First-principles data

Q: What does LDA give for Cs3RbOI2 (Immm) ((001) plane strained biaxially by +2%)?
A: The average volume per atom is 42 Å3/atom.

Task: estimate the r2SCAN+SOC result for Pb4ZnS2Se3 (R-3m).
Answer: average volume per atom 26 Å3/atom

Task: estimate the rVV10 result for Bi4SeS2 (R-3m).
Answer: average volume per atom 30 Å3/atom

Q: What does r2SCAN give for GeSeO (P31)?
A: The average volume per atom is 21 Å3/atom.

Q: What does r2SCAN give for Sc4In3Ge (Pmm2)?
A: The average volume per atom is 23 Å3/atom.

As measured, AgTaF6 (P42/mcm) has a volume of 14.98 Å³/atom (diffraction).
Task: estimate the r2SCAN result for AgTaF6 (P42/mcm).
Answer: average volume per atom 15 Å3/atom

When unstrained LaCoGe3 (I4mm) is measured, the volume is 18.67 Å³/atom (diffraction).
Task: estimate the PET-OMat-S (machine-learned potential) result for LaCoGe3 (I4mm) ((001) plane strained biaxially by -1%).
Answer: average volume per atom 19 Å3/atom

Q: What does r2SCAN give for MgBe2Zn3Te6 (P3m1)?
A: The average volume per atom is 27 Å3/atom.

Measurements on SnS (Pnma) find a volume of 24.54 Å³/atom (diffraction).
Task: estimate the LDA result for SnS (tin monosulfide) (P4/nmm) (Cmca starting structure).
Answer: average volume per atom 24 Å3/atom

Task: estimate the r2SCAN+SOC result for TiNbInC (P-3m1).
Answer: average volume per atom 15 Å3/atom

Q: What does PET-OMAD-S (machine-learned potential) give for Mo4Ru6CoNi (Cm) (+1.5% uniaxial strain along [001])?
A: The average volume per atom is 14 Å3/atom.

Q: What does MACE-MPA-0 (machine-learned potential) give for TaNbCo3Al3 (P4mm) ((001) plane strained biaxially by -1%)?
A: The average volume per atom is 14 Å3/atom.

Task: estimate the PBEsol result for K2NaLaF6 (I4/m).
Answer: average volume per atom 18 Å3/atom

Experiment gives PdTe (P63/mmc) a volume of 21.17 Å³/atom (diffraction).
Q: What does r2SCAN give for PdTe (P63mc)?
A: The average volume per atom is 26 Å3/atom.

Q: What does HSE06 give for La2NiP (Pnma)?
A: The average volume per atom is 24 Å3/atom.

Q: What does WC give for HfTiGe2O8 (I-4) ((001) plane strained biaxially by +1.6%)?
A: The average volume per atom is 10 Å3/atom.

Q: What does EAM (force field) give for Co3PtCu4 (P2/m) ((001) plane strained biaxially by -1.6%)?
A: The average volume per atom is 12 Å3/atom.

Task: estimate the SCAN result for Sr2BiTaO6 (C2/m).
Answer: average volume per atom 15 Å3/atom

Q: What does SevenNet-0 (machine-learned potential) give for CaTaNO2 (Imma)?
A: The average volume per atom is 13 Å3/atom.

Task: estimate the r2SCAN+rVV10 result for Cu2MoI6 (R-3).
Answer: average volume per atom 32 Å3/atom

Task: estimate the SevenNet-l3i5+D3(BJ) (machine-learned potential) result for SrCd2F6 (C2/m).
Answer: average volume per atom 17 Å3/atom

Q: What does HSE06 give for Ti2TaNbCu2Al10 (I4/mmm)?
A: The average volume per atom is 16 Å3/atom.

Q: What does PBEsol give for Mn4Co3Fe (P4/mmm)?
A: The average volume per atom is 11 Å3/atom.

Task: estimate the r2SCAN result for Zr2TiMoN4 (P2/m).
Answer: average volume per atom 11 Å3/atom

Task: estimate the r2SCAN result for Cr6GaGe (Pm-3).
Answer: average volume per atom 12 Å3/atom

Q: What does OFR2 give for Ru3Co2Al5 (R-3m)?
A: The average volume per atom is 12 Å3/atom.

Q: What does r2SCAN give for Sr2Ti2SnO8 (C2/m)?
A: The average volume per atom is 14 Å3/atom.

Task: estimate the SevenNet-l3i5+D3(BJ) (machine-learned potential) result for PICl6 (P-421m).
Answer: average volume per atom 31 Å3/atom

Q: What does GFN1-xTB (tight binding) give for Cu7Sn (Fm-3m)?
A: The average volume per atom is 14 Å3/atom.

Q: What does r2SCAN give for Sb2Au2Sn (P3m1)?
A: The average volume per atom is 25 Å3/atom.

Q: What does PBEsol give for Mn2Pd5Cu (I4/mmm)?
A: The average volume per atom is 14 Å3/atom.

Experiment gives NbO2 (I41/a) a volume of 11.69 Å³/atom (diffraction).
Q: What does SCAN+rVV10 give for NbO2 (Fmm2)?
A: The average volume per atom is 12 Å3/atom.